Compound; Symmetry; experiment; Functional; Remark; Volume [Å³ per atom]
Ag1 S7 Sc5 Se1; R3m; -; N12; -; 21.5
NbC (columbium carbide); P-6m2; NbC (Fm-3m): volume 11.16 Å³/atom (diffraction); SevenNet-l3i5 (machine-learned potential); -; 11.7
Pd2Al; Pnma; -; DFT (PBEsol); -; 14.1
Al2 Ni5 Pd6 Pt3; C2; -; SevenNet-l3i5 (machine-learned potential); -; 14.0
S1 Sb2 Y3; P-3m1; -; r²SCAN+rVV10; -; 26.5
Ag2 Al2 Ba2 Ga1 Sn3; C2; -; SevenNet-l3i5 (machine-learned potential); -; 26.7
Cr2CuAgSbS6; C2; -; r2SCAN meta-GGA; -; 22.1
Al1 Ni2 Ti2; P4/mbm; -; MEAM (force field); doubtful: it relaxed to a cell whose proportions differ from the given one's by over 8%; 13.5
Al4 C4 Fe1 Mn1 Mo6; Cm; -; r2SCAN meta-GGA; -; 12.7
Nb1 Ru6 Ta1; P4/mmm; -; HSE06 hybrid DFT; -; 14.3
La4Cs4SeS3Te4; R3m; -; DFT (PBEsol); -; 36.7
Cu1 Nb1 Ni3 Pt1; R3m; -; DFT (PBEsol); -; 12.2
NbOBr2; C2; -; r²SCAN+D3(BJ)-ATM; -; 23.2
Bi1 La2 Te1; I4_1/amd; -; r2SCAN meta-GGA; -; 35.6
Cr5 V3; Im-3m; -; r2SCAN meta-GGA; -; 11.9
Br3 Cl1 Ge1 Rb2; Immm; -; PET-MAD-S 1.6 (machine-learned potential); -; 35.1
Ba1 Ge2 Sb2; C2/m; -; r2SCAN meta-GGA; -; 30.5
As4 Ga4 In1 Sb1; Imm2; -; HSE06 hybrid DFT; -; 25.2
Lu3 O4 P4 Y1 Zn4; Pm; -; MACE-MPA-0+D3(BJ) (machine-learned potential); -; 15.8
Cl1 H1 Li2 O1; P4mm; -; rVV10; -; 11.7
Hf5 Ni4 Ti1 Zn2; I4/mmm; -; PET-OMat-S (machine-learned potential); -; 16.2
Si1 Sn1 Te3; C2/m; -; PET-OMat-S (machine-learned potential); -; 35.9
Al4 Pd3 Sr2 Zn1; P-4m2; -; HSE06 hybrid DFT; -; 20.4
Ba2 Se1 Te1; R-3m; -; HSE06 hybrid DFT; -; 40.0
C2 Ge3 Si4 Sn1; Imm2; -; DFT (PBEsol); -; 17.1
ZrPtS3Se; P3m1; -; r²SCAN+D3(BJ); -; 21.4
YRhTe; F-43m; -; DFT (PBEsol); -; 22.4
Ta3 V1; Fm-3m; -; MACE-MPA-0 (machine-learned potential); -; 17.0
Al1 Ge2 Pb1 Ti4; P2/m; -; HSE12; -; 18.5
Cu1 Fr1 O2; Cmcm; -; DFT (PBEsol); -; 22.4
Al3 Ga1 Hg2 Se4; Cm; -; DFT-LDA; -; 25.4
Br3 Cs1 K2; Immm; -; DFT (PBEsol); -; 39.2